revPBE gives PtNiGa2 (P4/mmm) a DOS within ~0.2 eV of EF of 0.455 states/eV per atom and a Fermi-surface average of vF of 6.490 10⁵ m/s.
PBE+rVV10L gives TaNbN (No. 129) (remark: doubtful: it includes the strain energy of another functional's geometry) a ΔEf of -0.77 eV atom⁻¹.
PBEsol predicts that a neutral Mn vacancy in Sr2MnO4 (I4/mmm) (28-atom cell) (remark: doubtful) has a net spin magnetic moment per cell of 0.186 μ_B and a largest single-site spin moment (m_max) of 2.021 μ_B.
PET-OMAD-S+D3(BJ) (machine-learned potential) predicts that InAl2N3 (No. 146) has an average volume per atom of 11.8 A^3/atom.
r²SCAN predicts that the (11-20) surface plane of trigonal BaSi2 (No. 164) (t_film = 6.1 Å) has a workfunction of 3.27 eV.
r²SCAN+rVV10 predicts that the (110) surface plane of B2 MgSc (t_film = 15.1 Å) has a surface energy γ of 1.28 J m⁻².
PBE+SOC predicts that ordered Sn0.5Si0.5 (No. 119) (remark: doubtful: it includes the strain energy of another functional's geometry) has a ΔEf of 0.37 eV atom⁻¹.
PET-MAD-S 1.6+D3(BJ) (machine-learned potential) gives a sheet of Sb2SSeTe (R3m) (2 layers) a cleaving energy of 0.36 J m⁻².
WC gives the (010) surface of In3PAsSb (Cm) (8.9 Å film) an electron affinity of 3.74 eV.
r²SCAN predicts that the neutral H(i) defect in InBP2 (No. 160) (pure-element reservoirs, 28-atom supercell) has an energy of formation of -0.08 eV.
Experimentally, TiO2 (phase not stated) has a formation enthalpy of -939.7 kJ/mol (298.15 K). PBE gives TiO2 (No. 154) a ΔEf of -3.02 eV atom⁻¹.
PBEsol predicts that the (11-20) surface plane of InGaNAs (No. 156) (t_film = 5.6 Å) has a valence band maximum below the vacuum level of 5.14 eV.
optB88-vdW predicts that a sheet of ε-InSe (P-6m2) (3 layers) has a cleaving energy of 0.32 J m⁻².
PBEsol predicts that a neutral Lu-on-Al antisite (12-fold site) in LuThAl6 (P-6m2) (24-atom cell, from the pure elements) has an energy of formation of 1.05 eV.
In experiments on undoped GaP (phase not stated), the band gap is 2.3 eV (indirect, approximate). PBE0@PBE gives the neutral P(Ga) defect in GaP (No. 166) (28-atom simulation cell, +0.75% equibiaxial strain parallel to (0001)) (remark: doubtful) a theoretical maximum bandgap in the neighbourhood of the Fermi energy of 0.916 eV.
PBEsol predicts that SnIrO4 (No. 109) (remark: doubtful) has a DOS within ~0.4 eV of EF of 0.409 states/eV per atom.
PBE0@PBE gives ordered GeS0.5Te0.5 (No. 8) a theoretical Eg^dir of 1.234 eV.
vdW-DF-C09 predicts that the neutral Pd(Li) defect in Li2PdH4 (No. 139) (pure-element reservoirs, 28-atom supercell) (remark: doubtful: it includes the strain energy of another functional's geometry) has an energy of formation of 2.15 eV.
PBEsol gives the (100) surface plane of ordered In0.2Ga0.4Al0.4As (No. 119) (t_film = 6.1 Å) (remark: doubtful: the gap is so narrow that the bands may be crossed or inverted) a theoretical VBM–CBM gap of 0.04 eV.
PBE+D3(BJ) gives LiAlSiGeO6 (No. 5) a harmonic mean of the directional hole effective masses of 2.147 m₀.
rev-vdW-DF2 gives the neutral Vac(Se) defect (site 6 of 7) in TiPt3SSe7 (No. 6) (simulation box of 24 atoms) a DOS within ~0.4 eV of EF of 0.316 states/eV per atom.
MACE-MPA-0 (machine-learned potential) predicts that VRuCoNiSi8 (No. 8) has an isotropic aggregate VS of 3.097 km s⁻¹ and a ΘD (elastic) of 429.8 K.
HSE06 gives ordered Mg0.5Cd0.25Zn0.25O (No. 8) a theoretical Eg^dir of 2.676 eV.
MACE-MPA-0 (machine-learned potential) predicts that SrZrNb2O8 (No. 5) has a bulk elastic modulus of 121 GPa.
MS2 gives NiCuAl (No. 156) a DOS within ~0.4 eV of EF of 0.579 states/eV per atom.
SevenNet-l3i5 (machine-learned potential) gives the Sb(Mo) defect (site 2 of 2) in TiMo2NbS8 (No. 156) (substitution level 1/6) (remark: doubtful: it includes the strain energy of another functional's geometry) a substitution energy E_sub of 3.66 eV.
PBEsol+D3 gives a (11-20)-oriented slab of KO3Br (with a thickness of about 12 Å) a valence band maximum below the vacuum level of 6.31 eV.
PBE gives NiCu2 (Fmmm) a DOS within ~0.4 eV of EF of 0.717 states/eV per atom.
Experiment gives the (111) surface of Rh (Fm-3m) a work function of 5.46 eV (single crystal, (111) face, recommended value from a review of measurements). SCAN gives the (111) surface plane of face-centered cubic Rh (t_film = 8.7 Å) a workfunction of 5.16 eV.
r²SCAN gives rock salt CdO a DOS within ~0.4 eV of EF of 0.024 states/eV per atom.
PBE+D3(BJ) gives a nanosheet of TaWSe4 (No. 12) (1 monolayer) an avg. NN distance rNN of 2.556 Å, a separation of the outermost nuclei along the surface normal of 3.401 Å, a cell parameter a of 3.367 Å and a unit cell dimension b of 5.840 Å.
LAK predicts that the (010) surface plane of Ge3SSeTe (No. 8) (t_film = 8.0 Å) (remark: doubtful: it includes the strain energy of another functional's geometry) has a surface energy γ of 0.13 J m⁻².